When α-Ti (P63/mmc) is calculated with MEAM (force field), the arithmetic mean of the Voigt and Reuss shear moduli is 45.54 GPa, the VRH Young's modulus is 120.0 GPa, the total energy with respect to the face-centered cubic phase is -48.24 meV per atom, the VRH Poisson's ratio is 0.318, the longitudinal wave velocity of the polycrystalline aggregate is 6.148 km s⁻¹ and the shear sound speed (polycrystalline) is 3.176 km s⁻¹. When Ti (P63/mmc) is measured, the shear modulus is 43.8 GPa (293 K, isotropic aggregate), the Young's modulus is 115.7 GPa (isotropic), the Poisson's ratio is 0.32 (α hcp), the longitudinal speed of sound is 6.1 km/s (isotropic) and the transverse speed of sound is 3.12 km/s (at room temperature).